Computed values

| Compound | Symmetry | System | Method | V/N [Å³/atom] | measured |
|---|---|---|---|---|---|
| tetragonal LaOCl | - | - | PBE | 19.9 | volume = 19.47 Å³/atom (293 K, diffraction) |
| Ti2NbCo9 | Cmmm | - | r2SCAN | 11.3 | - |
| ScCo3C | Pm-3m | - | MACE-MPA-0 (machine-learned potential) | 10.9 | - |
| Ba2SrZr3O9 | P4/mmm | - | MACE-MPA-0 (machine-learned potential) | 15.2 | - |
| HfSiC2 | P63mc | - | SevenNet-l3i5 (machine-learned potential) | 13.5 | - |
| Cu | Fm-3m | - | SevenNet-l3i5 (machine-learned potential) | 11.8 | volume = 11.81 Å³/atom (diffraction) |
| ScAlN2 | R-3m | +2% uniaxial strain along [11-20] | rSCAN | 9.9 | - |
| Nb2S3Se | P3m1 | - | GFN1-xTB (tight binding) | 16.5 | - |
| Sn2ZrTiO6 | Pmm2 | - | vdW-DF-C09 | 13.5 | - |
| Ti3ZrNb2N6 | P3m1 | - | r2SCAN | 10.4 | - |
| MoSTe | R3m | +2% uniaxial strain along [1-100] | rVV10 | 22.2 | - |
| WMoTe4 | P-6m2 | - | LDA | 24.2 | - |
| chalcopyrite AgAlSe2 | I-42d | +1.5% biaxial strain in the (110) plane | PBE | 25.7 | unstrained AgAlSe2 (I-42d): volume = 23.83 Å³/atom (diffraction) |
| In2SeS | P-6m2 | - | LDA | 27.1 | - |
| Mg3ZnO4 | P3m1 | - | PET-MAD-S 1.6 (machine-learned potential) | 11.8 | - |
| Tl2Fe2Ge2O7 | Ama2 | - | PBE+U | 16.3 | - |